First-principles data

Formula, Symmetry, Case, Theory, Remark, Mean atomic volume [Å3/atom], expt.
cubic KPbCl3, "Pm-3m, cubic", -, SCAN, -, 35.4, -
In2Ga5As2Sb5, Cm, -, GGA-PBEsol, -, 28.4, -
rhombohedral GaBSb2, "R3m, rhombohedral", -, GGA-PBE, -, 24.4, -
tetragonal ordered InP0.8As0.2, "I-4m2, tetragonal", -, WC, -, 26.3, -
orthorhombic tungstia, "Cmcm, orthorhombic", "ε_[001] = +1.2%, uniaxial", MACE-MPA-0 (machine-learned potential), -, 14.6, unstrained WO3 (P21/c): volume 13.22 Å³/atom (diffraction)
orthorhombic LiSbO2, "Pmma, orthorhombic", +2% equibiaxial strain in (001), LDA, doubtful: it relaxed to a cell whose proportions differ from the given one's by over 8%, 12.9, -
orthorhombic ordered Hf0.5Zr0.5O2, "Cmmm, orthorhombic", -, RPBE, -, 13.2, -
rhombohedral Hf2RuNiSi2, "R-3m, rhombohedral", at a pressure of 1.5 GPa, PET-OMat-S (machine-learned potential), -, 17.2, -
tetragonal NaBiHf2O6, "P4/mmm, tetragonal", at a pressure of 20 GPa, GGA-PBEsol, -, 12.4, -
tetragonal BaNbMnP2, "I-4m2, tetragonal", -, SevenNet-0 (machine-learned potential), -, 20.6, -
hexagonal Co6IrNi, "P-6m2, hexagonal", -, PET-OMat-S (machine-learned potential), -, 11.4, -
chalcopyrite magnesium silicon arsenide, "I-42d, tetragonal", -, GGA-PBEsol, -, 23.4, -
tetragonal copper monoxide, "P4/nmm, tetragonal", -, vdW-DF-C09, doubtful: it relaxed to a cell whose proportions differ from the given one's by over 8%, 10.6, CuO (C2/c): volume 9.85 Å³/atom (diffraction)
monoclinic diniobium pentoxide, "C2/m, monoclinic", -, PBE+U, -, 18.1, Nb2O5 (C2/c): volume 11.91 Å³/atom (diffraction)
tetragonal cesium sodium lanthanum chloride, "P4/mmm, tetragonal", "P4/mmm chemical order, 33% hetero-pairs", vdW-DF-cx, -, 34.4, -
rhombohedral Co3Ni2Si10, "R-3m, rhombohedral", -3% equibiaxial strain in (11-20), GFN1-xTB (tight binding), -, 13.7, -
rhombohedral PbAl2TiO6, "R32, rhombohedral", -, GGA-PBE, -, 10.6, -
rhombohedral GaB3SbP3, "R3m, rhombohedral", -, PET-OMat-S (machine-learned potential), -, 15.4, -
rutile-type tellurium(IV) oxide, -, -, PET-OMAD-S (machine-learned potential), -, 14.7, volume 14.50 Å³/atom (diffraction)
trigonal RuIr3Ni2Si3, "P3m1, trigonal", "ε_[0001] = -2%, uniaxial", PET-OMAD-S (machine-learned potential), -, 13.9, -
Pb2ZnN2, I4/mmm, -, MACE-MPA-0 (machine-learned potential), -, 18.9, -
tetragonal MoCoNiSi6, "I4mm, tetragonal", -1.5% equibiaxial strain in (001), PET-OMAD-S (machine-learned potential), -, 13.4, -
orthorhombic dihydrogen monoxide, "C2221, orthorhombic", -, r²SCAN+D3(BJ), -, 8.3, volume 8.13 Å³/atom (diffraction)
ScInN2, P3m1, -, GGA-PBE, -, 15.4, -
Ge4Bi3SbTe10, Pm, -, GGA-PBEsol, -, 31.3, -
trigonal InAlPSb, "P3m1, trigonal", -2.4% equibiaxial strain in (10-10), GGA-PBE, -, 27.1, -
LaYAl2O6, I-42m, +0.5% uniaxial strain along [001], SevenNet-l3i5 (machine-learned potential), -, 10.8, -
TiSiO4, P63, -, GGA-PBEsol, -, 20.6, -
cubic CaTiO3, Pm-3m, -1% biaxial strain in the (001) plane, GGA-PBE, -, 11.5, unstrained CaTiO3 (Pnma): volume 11.18 Å³/atom (diffraction)
rhombohedral NaLiNb2O6, "R3, rhombohedral", "ε_[0001] = -0.8%, uniaxial", r²SCAN, -, 11.3, -
orthorhombic Pt5PdGe2Si, "Amm2, orthorhombic", -, PET-OMAD-S (machine-learned potential), -, 14.8, -
Ni2AsBr, P-6m2, at 10 GPa, r²SCAN, doubtful: it relaxed to a cell whose proportions differ from the given one's by over 8%, 14.9, -